First-principles data

tetragonal GeLi2PbS4 [I-42m] was studied in DFT (r2SCAN), where its mass density equals 4.18 g cm⁻³, its energy above the convex hull of competing phases equals -14 meV per atom and its energy of cohesion equals 3.66 eV atom⁻¹. When GeLi2PbS4 (I-42m) is measured, the density is 4.244 g/cm³ (tetragonal, 173 K, calculated from X-ray cell).

The (0001) surface of rhombohedral Ni4O8Sr [R-3m] (on: cation) was studied in DFT (r2SCAN), where its cation-site CO adsorption energy equals -0.40 eV.

Within r2SCAN+rVV10, orthorhombic AgC3N3O [Pbca] is found to have a volume of 14.0 A^3/atom. In the lab, AgC3N3O (Pbca) shows a volume of 14.85 Å³/atom (296 K, diffraction).

The (0001) surface of trigonal AgBi4Te7 [P-3m1] was studied in r2SCAN+rVV10, where its γ_surf equals 0.16 J/m^2.

orthorhombic Rb2Te2 [Pbam] was studied in r2SCAN+rVV10, where its modulus of rigidity (G) equals 11 GPa and its Young's modulus E equals 27 GPa.

monoclinic HfO9V3 [Cc] was studied in r2SCAN+U, where its modulus of rigidity (G) equals 25 GPa and its Young's modulus E equals 62 GPa.

Within DFT (r2SCAN), a neutral missing vanadium atom (Va_V) in tetragonal N2RbV [I-42d] is found to have a total magnetic moment change ΔM upon vacancy formation of 0.00 μ_B.

Within DFT (r2SCAN), ScCrO3 [Pnma] is found to have a modulus of rigidity (G) of 107 GPa and a Young's modulus E of 276 GPa.

Hf2TaGe2 [P4/mbm] was studied in DFT (r2SCAN), where its mass density equals 12.70 g cm⁻³, its energy above the convex hull of competing phases equals -7 meV per atom, its energy of cohesion equals 6.39 eV atom⁻¹ and its N(EF) equals 0.33 per eV per atom.

Within DFT (r2SCAN), the (20-3) surface of monoclinic Mg15S8SrTe8 [C2] is found to have a γ_surf of 0.47 J/m^2.

The (120) surface of monoclinic NaSe4Tl3 [P2/c] was studied in r2SCAN+rVV10, where its γ_surf equals 0.42 J/m^2.

hexagonal CoN3Sr3 [P63/m] was studied in DFT (r2SCAN) (remark: the magnetic order is undecided), where its net magnetic moment μ equals 0.00 μB/atom.